Simulation summary

compound, symmetry, system, method, remark, net moment [μB/atom], measured
cubic Mn₃NZn, #221, -1% biaxial strain parallel to (001), DFT-PBE, -, 0.75, -
tetragonal Co₂Fe₃Ni, #123, "-3.6% biaxial strain in (001), no Poisson relaxation", DFT-PBEsol, -, 1.99, -
Co7Ni, Pmm2, "+1.5% biaxial strain in the (001) plane, other dimensions held", DFT-PBEsol, -, 1.48, -
MnInGaO4, R3m, on the lattice of CuInGaO4, DFT-PBE, -, 0.70, -
Fe2Mn, I4/mmm, -3% uniaxial strain along [110], DFT-PBEsol, doubtful, 0.71, -
VSiCSn, -, sheet, PW91, not the ground state, 0.59, -
tetragonal B₄CoIr₁₀Mg₄Ni, #83, "-3.6% biaxial strain in (001), no Poisson relaxation", DFT-r2SCAN, -, 0.20, -
NaMn3O2F6, P21/c, -, DFT-r2SCAN, -, 1.00, -
orthorhombic MoO₄Sn, #65, "+1.5% biaxial strain in (001), no Poisson relaxation", DFT-PBE, -, 0.32, -
tetragonal O₂RuS₂Sr₂, #139, "+1.5% biaxial strain in (110), no Poisson relaxation", WC, -, 0.28, -
NiAs-type chromium monoantimonide, -, "+3.6% biaxial strain in (101̄0), no Poisson relaxation", WC, -, 1.47, -
Fe2MnAs2O10, Fddd, -, PBE+U, -, 0.87, -
Mn3Fe3GaGe, P4mm, +2.25% biaxial strain in the (001) plane, DFT-r2SCAN, -, 2.03, -
tetragonal F₆MnNaPd, #102, -, PBE+U, -, 0.44, -
monoclinic CoMgO₂, #11, -, PBE+U, -, 0.00, -
monoclinic Fe₃Ni₅PdPt₃, #6, +0.5% strain applied along the [100] axis, DFT-PBE, -, 1.18, -
Mn2FeO3, P2/m, -, DFT-PBE, -, 2.21, -
CoNiIn2, P4/mmm, "+2% biaxial strain in the (100) plane, other dimensions held", WC, -, 0.14, -
Cr2AlNbS6, R3, -, DFT-PBE, -, 0.40, -
tetragonal FeMnPd₆, #123, keeping the MnFeNi₆ lattice, WC, -, 0.97, -
Co2NiAg, Pmm2, -, DFT-PBE, -, 0.99, -
orthorhombic B₇FeLu₃, #63, -, DFT-PBE, -, 0.00, -
BiCrO3, R32, -2% uniaxial strain along [0001], DFT-PBEsol, -, 0.60, "unstrained BiCrO3 (C2/c): saturation moment per atom = 0.01 μB (in a saturating field, approximate weak net moment of antiferromagnet, below 120 K)"
NaCrSe2, R-3m, +1.5% shear strain between [0001] and [1-100], PW91, -, 0.75, "unstrained NaCrSe2 (R-3m): saturation moment per atom = 0.75 μB (single crystal, in a saturating field, 2 K, SQUID magnetometry)"